Computed values

According to PET-OMAD-S (machine-learned potential), Ta2Nb2C3 in R-3m has a cell volume per atom of 12.2 A^3/atom.

At the r2SCAN+SOC level, intermetallic AuCu2Zn in I4/mmm shows a cell volume per atom of 13.5 A^3/atom.

At the r2SCAN meta-GGA level, intermetallic TiTaCo2 in P4/mmm shows a cell volume per atom of 13.2 A^3/atom.

At the r2SCAN meta-GGA level, Nb3VN4 (niobium vanadium nitride) in P3m1 shows a cell volume per atom of 12.5 A^3/atom.

According to SevenNet-0 (machine-learned potential), intermetallic Zr3Ir2Cu in Cmmm (remark: doubtful: it relaxed to a cell whose proportions differ from the given one's by over 8%) has a cell volume per atom of 18.0 A^3/atom.

At the DFT (PBEsol) level, hafnium disilicide in P21/m shows a cell volume per atom of 15.9 A^3/atom. Experiment gives HfSi2 (Cmcm) a volume of 16.23 Å³/atom (diffraction).

At the r2SCAN+D3(BJ) level, Sn2GeS2Se4 in C2/m shows a cell volume per atom of 24.0 A^3/atom.

According to DFT (PBEsol), WS3 in Pm-3m has a cell volume per atom of 25.0 A^3/atom.

According to DFT (PBEsol), Cu2CdTiSe2Te2 in Fmm2 has a cell volume per atom of 25.2 A^3/atom.

According to DFT (PBEsol), Ba2AgSi (barium silver silicide) in R3m has a cell volume per atom of 38.9 A^3/atom.

According to DFT (PBEsol), intermetallic Pt3Ag2Cu2 in C2/m has a cell volume per atom of 14.5 A^3/atom.

According to PET-OMAD-S+D3(BJ) (machine-learned potential), AlIn5Sb6 (aluminum indium antimonide) in P31m has a cell volume per atom of 32.4 A^3/atom.

According to DFT (PBEsol), TiMo2Ge6 (titanium molybdenum germanide) in C222 has a cell volume per atom of 15.0 A^3/atom.

At the HSE06+D3 level, Hf4TeSe3H4I4 in R3m shows a cell volume per atom of 21.0 A^3/atom.

At the PET-MAD-S 1.6 (machine-learned potential) level, Ti6SnPb in Amm2 shows a cell volume per atom of 18.3 A^3/atom.

At the r2SCAN meta-GGA level, In5P2Sb3 in Immm shows a cell volume per atom of 25.2 A^3/atom.

According to OFR2, DyOF in R-3m has a cell volume per atom of 13.0 A^3/atom.

At the r2SCAN meta-GGA level, SrPbCuO2F2 in Cmcm shows a cell volume per atom of 14.7 A^3/atom.

At the rVV10 level, Pb2CdO2Br2 in C2/m shows a cell volume per atom of 23.7 A^3/atom.

According to PET-OMAD-S (machine-learned potential), Ca4Cd2AsPSb2 in Cm has a cell volume per atom of 26.4 A^3/atom.

At the r2SCAN+rVV10 level, ThNiSi (thorium nickel silicide) in I41md shows a cell volume per atom of 19.2 A^3/atom.

At the PET-OMat-S (machine-learned potential) level, intermetallic BaRh2In in R-3m shows a cell volume per atom of 26.7 A^3/atom.

According to MACE-MPA-0 (machine-learned potential), intermetallic VIr5 in Cmmm has a cell volume per atom of 14.3 A^3/atom.

At the r2SCAN meta-GGA level, La4Co2Si3Ge in Cm shows a cell volume per atom of 22.5 A^3/atom.